Calculated properties

At the DFT (r2SCAN) level, monoclinic CsNaCdO$_{2}$ in C2/m shows a volumetric mass density of 5.12 g/cm^3, an energy above the convex hull of competing phases of -6 meV/atom and a cohesion energy of 3.00 eV per atom.
According to DFT (r2SCAN), tetragonal Rb$_{2}$NiP$_{2}$ in I4/mmm has an E$_{f}$ of -0.39 eV per atom.
According to DFT (PBE), orthorhombic Fe$_{3}$B in Cmcm has an E$_{f}$ of -0.22 eV per atom.
According to DFT (PBEsol), tetragonal ScZrN$_{2}$ in P4/mmm has a net magnetization of 0.00 Bohr magnetons per atom.
At the hybrid DFT (HSE06) level, K2VAsO5 in Pm shows a theoretical band-gap energy of 2.13 eV.
According to PET-MAD, in a cluster expansion on structures that the potential relaxed and DFT didn't, LiZn2AlTe4 in I-42m (pair: Li Zn) has an order–disorder transition temperature from an MLIP-based cluster expansion of 550 K, a temperature at which the structure becomes fully disordered in a cluster expansion trained on machine-learning potential energies of 2185 K, a fraction of antisite defects at 1000 K (ML potential cluster expansion) of 48.1 % and an energy of ordering from the cluster expansion of a machine-learned force field of 16 meV/atom.
According to hybrid DFT (HSE06), tetragonal ZnBe$_{2}$MoN$_{4}$ in I-4 has a theoretical band-gap energy of 3.29 eV.
At the hybrid DFT (HSE06) level, rhombohedral Ca$_{3}$Bi$_{6}$Te$_{2}$Cl$_{8}$ in R-3m shows a theoretical band-gap energy of 1.82 eV.
At the DFT (r2SCAN) level, cubic Lu$_{5}$Ir$_{6}$Ge$_{6}$ in Im-3m shows a volume of 17.9 Å^3/atom.
According to DFT (r2SCAN), Mo3Ni3Ge2P in P-62m has an E$_{f}$ of -0.32 eV per atom.
According to DFT (r2SCAN), tetragonal Li$_{2}$NiTiO$_{4}$ in I-4m2 has an E$_{f}$ of -2.41 eV per atom.
At the DFT (PBE) level, hexagonal CaIn$_{2}$Bi$_{2}$ in P6$_{3}$/mmc shows a theoretical band-gap energy of 0.00 eV.
According to r²SCAN+rVV10, tetragonal Bi$_{2}$O$_{2}$Se in I4/mmm has an E$_{f}$ of -1.11 eV per atom. When it is measured, the formation enthalpy is -437.7 kJ/mol (298 K, temperature dependence of measured decomposition pressure).
At the DFT (r2SCAN) level, monoclinic BaP$_{2}$O$_{6}$ in C2 shows an E$_{f}$ of -2.68 eV per atom.
According to r²SCAN+U+V (U and V by linear response), tetragonal Ni$_{2}$FeOF$_{5}$ in P-42$_{1}$m (element: Fe) has a DFT+U+V bandgap E$_{g}$ (r2SCAN functional) of 3.59 eV.
At the DFT (PBE) level, Ti3Pt3ZnSb2 in P3m1 (compare: mixture) shows a volume per atom (PBE) of 19.59 Å^3/atom and a formation energy (DFT-PBE) of -0.697 eV per atom.
At the DFT (PBE) level, monoclinic BaPS$_{3}$ in P2$_{1}$/c shows a volumetric mass density of 3.24 g/cm^3, an energy above the convex hull of competing phases of -58 meV/atom and a cohesion energy of 4.11 eV per atom.
At the r²SCAN+rVV10 level, tetragonal Tl$_{2}$Cu$_{2}$SnSe$_{4}$ in P4$_{2}$/mcm shows an E$_{f}$ of -0.29 eV per atom.
At the DFT (r2SCAN) level, CaY2Al3Si3 in P-62m shows a net magnetization of 0.00 Bohr magnetons per atom.
According to hybrid DFT (HSE06), Cs2CuSb in Cmcm has a theoretical minimum direct energy gap of 1.78 eV, a volumetric mass density of 4.54 g/cm^3 and an energy above the convex hull of competing phases of -31 meV/atom.
At the PET-MAD level, LaPtAl in P21/m (temperature: 1200) shows an average coefficient of linear thermal expansion between 300 K and 1200 K from MD simulations using a universal machine-learning potential of 14.1 ppm/°C and an α$_{max}$ − α$_{min}$ among the a, b and c axes (300 K to 1200 K, uMLIP-MD) of 37.3 ppm/°C.
According to DFT (r2SCAN), tetragonal NpNiB4 in I4/mmm (remark: the magnetic order is undecided) has a largest local moment of 3.12 μB, a saturation magnetization of 0.70 T and an unsigned degree of spin polarisation at E$_{F}$ of 38 %.
At the r²SCAN+rVV10 level, hexagonal K$_{2}$BaP$_{6}$ in P6/mmm shows a volumetric mass density of 2.55 g/cm^3, an energy above the convex hull of competing phases of 23 meV/atom and a cohesion energy of 3.48 eV per atom.
According to r²SCAN+U, tetragonal NaFeF$_{4}$ in I4$_{1}$/a has a net magnetization of 0.00 Bohr magnetons per atom.